First-principles data

COTaV (P-6m2, No. 187)
functional: PBEsol
volume per atom: 12 A^3/atom

Cs2F6Pd (P-3m1, No. 164)
functional: HSE06
volume per atom: 20 A^3/atom
experimental value: Cs2F6Pd (Fm-3m): volume 20.25 Å³/atom (diffraction)

orthorhombic bismuth metasilicate (Cmc2_1, No. 36), -1% biaxial strain in the (100) plane
functional: MACE-MPA-0 (machine-learned potential)
volume per atom: 14 A^3/atom

Al2Mn (P4/mmm, No. 123)
functional: HSE06
remark: doubtful
volume per atom: 18 A^3/atom

Au5Sc (F-43m, No. 216)
functional: vdW-DF3-opt2
volume per atom: 19 A^3/atom

LiRbS2Zn (I-4m2, No. 119)
functional: r2SCAN
volume per atom: 22 A^3/atom

Al4Hf3Zr5 (Cm, No. 8)
functional: r2SCAN
volume per atom: 21 A^3/atom

AgGaSe2 (P-4m2)
functional: WC
volume per atom: 25 A^3/atom
experimental value: AgGaSe2 (I-42d): volume 24.42 Å³/atom (diffraction)

AgBa2 (I4/mcm, No. 140)
functional: vdW-DF3-opt1
volume per atom: 41 A^3/atom

NbPdS2 (R-3m, No. 166)
functional: PBEsol
volume per atom: 17 A^3/atom

PdS2Ti (P-6m2, No. 187)
functional: PBEsol
volume per atom: 17 A^3/atom

Cl2Mg2S (P-3m1, No. 164)
functional: rev-vdW-DF2
volume per atom: 20 A^3/atom